{"compound": "Rb3SbF6", "space_group": "R3", "method": "r2SCAN", "V/N [Å³ per atom]": 20.4}
{"compound": "dhcp Al", "space_group": "P63/mmc", "system": "+0.75% biaxial strain in the (0001) plane", "experimental value": "unstrained Al (Fm-3m): volume 16.41 Å³/atom (diffraction)", "method": "LDA", "V/N [Å³ per atom]": 16.1}
{"compound": "CaLaScCu6", "space_group": "P6/mmm", "method": "PBEsol+U", "V/N [Å³ per atom]": 17.7}
{"compound": "IrPt", "space_group": "Pm-3m", "method": "PBEsol", "V/N [Å³ per atom]": 14.9}